Formula & Space group & System & Functional & Remark & Result & lab value \\
\hline
rhombohedral FeCoPt$_{5}$ & R3m, No. 160 & uniaxially strained by +1.5% along [0001] & optPBE-vdW & - & magnetic moment 0.87 μ_B/atom & - \\
Hg2Cd5S7 & I-4m2 & - & hybrid DFT (HSE06) & without LO-TO splitting & highest phonon wavenumber at q = 0 (without LO–TO splitting) 294 cm^-1 & - \\
double perovskite La$_{2}$CoPtO$_{6}$ & - & collinear AFM, moments changing sign from one (001) plane to the next & DFT-PBEsol & - & largest atomic spin magnetic moment 2.370 Bohr magnetons; energy difference ΔE relative to the calculation started from ferromagnetic (FM) order 8.08 meV per Co atom & La2CoPtO6 (monoclinic double perovskite, P21/c): ordered moment = 2.8 μB (for Co, 12 K, neutron powder diffraction) \\
trigonal Zr$_{3}$Pt$_{2}$NiGe$_{3}$ & P3m1, No. 156 & same cell size and shape as Ti$_{3}$Pt$_{2}$NiGe$_{3}$ & HSEsol+SOC & - & calculated E$_{g}$^dir 1.843 eV; hole effective mass (harmonic mean over directions) 0.529 mₑ & - \\
orthorhombic Hf$_{3}$Zr$_{2}$MnGaSb$_{2}$ & Amm2, No. 38 & ISPIN = 1 & TPSS & - & average DOS within approximately ±0.4 eV of the Fermi level 0.922 states/eV per atom & - \\
tetragonal Co$_{3}$B & I$\bar{4}$2m, No. 121 & - & MACE-MPA-0 (machine-learned potential) & - & B$_{0}$ 245 GPa & - \\
triclinic C$_{10}$H$_{8}$FNO$_{2}$S & P$\bar{1}$, No. 2 & - & SevenNet-0+D3(BJ) (machine-learned potential) & - & mean atomic volume 10.3 A^3/atom & volume = 10.51 Å³/atom (113 K, diffraction) \\
monoclinic ordered Hg$_{0.2}$Mg$_{0.4}$Zn$_{0.4}$Se$_{0.2}$Te$_{0.8}$ & Cm, No. 8 & (010) biaxial strain, ε = -1% & DFT (r2SCAN) & - & calculated VBM–CBM gap 0.76 eV & - \\
SbGaSeTe2 & R3m & at 4 GPa & r2SCAN+D3(BJ) & - & relative change in volume ΔV/V$_{0}$ -9.117 % & - \\
monoclinic AsSeCl & P2$_{1}$/m, No. 11 & - & vdW-DF2 & - & B$_{0}$ 22 GPa & - \\
trigonal CoCuAl & P3m1, No. 156 & - & DFT (LDA) & - & average DOS within approximately ±0.2 eV of the Fermi level 0.711 states/eV per atom; DOS spin polarization near E$_{F}$ -41.42 %; largest atomic spin magnetic moment 1.618 Bohr magnetons & - \\
tetragonal AgLi$_{2}$PSe$_{4}$ & I$\bar{4}$2m, No. 121 & - & DFT (LDA) & - & mean atomic volume 22.1 A^3/atom & - \\
rhombohedral La$_{4}$Ti$_{3}$O$_{12}$ & R$\bar{3}$, No. 148 & - & DFT (r2SCAN) & - & mean atomic volume 12.3 A^3/atom & volume = 12.33 Å³/atom (diffraction) \\
tetragonal NbSe & P4/nmm, No. 129 & - & vdW-DF3-opt2 & - & average DOS within approximately ±0.2 eV of the Fermi level 0.955 states/eV per atom & - \\
hexagonal BaTaAs$_{2}$ & P6$_{3}$/mmc, No. 194 & - & DFT (r2SCAN) & - & formation energy from the elements -0.81 eV per atom & - \\
cubic Cd$_{3}$PbSe$_{4}$ & Pm$\bar{3}$m, No. 221 & - & PET-MAD-S 1.6 (machine-learned potential) & - & mean atomic volume 24.7 A^3/atom & - \\
SrCa2YTe4 & P2/m & - & DFT-PBEsol & - & Debye temperature (elastic) 240.0 K & - \\
PbBPO5 & P3221 & - & LC-ωPBE & - & calculated VBM–CBM gap 11.40 eV & - \\
Hf5Sb4 & P63/mcm & - & MACE-MPA-0 (machine-learned potential) & - & C$_{44}$ 28.76 GPa; ν (Hill average) 0.345; longitudinal sound speed in the polycrystalline material 3.793 km s⁻¹; speed of sound (shear waves, polycrystal) 1.843 km s⁻¹; Debye temperature (elastic) 220.8 K & - \\
trigonal NbSn$_{3}$Se$_{8}$ & P3m1, No. 156 & - & hybrid DFT (HSE06) & doubtful: the average over energy may be far from the value at the Fermi level itself, and can even change the other way & average DOS within approximately ±0.4 eV of the Fermi level 0.161 states/eV per atom & - \\
tetragonal AgAlSiTe$_{4}$ & I$\bar{4}$, No. 82 & [001] axis strained by +2.4%, remaining dimensions unchanged & B1WC & - & calculated VBM–CBM gap 1.94 eV & - \\
monoclinic Ga$_{4}$NP$_{2}$As & Cm, No. 8 & uniaxially strained by -3% along [001] & HSE12 & - & calculated VBM–CBM gap 0.91 eV & - \\
orthorhombic LuSiNO$_{2}$ & Imma, No. 74 & - & DFT (r2SCAN) & - & energy at which optical absorption first reaches 10 per micrometre 5.292 eV; reflectivity at 589 nm 15.12 %; refractive index at a wavelength of 589 nm 2.273; k at 589 nm 0.000; refractive index at a wavelength of 193 nm 2.912; k at 193 nm 0.709 & - \\
hexagonal CsLaTe$_{2}$ & P6$_{3}$/mmc, No. 194 & - & DFT (r2SCAN) & - & min. optical phonon freq. at Γ (imag. as negative) 19.54 cm^-1 & - \\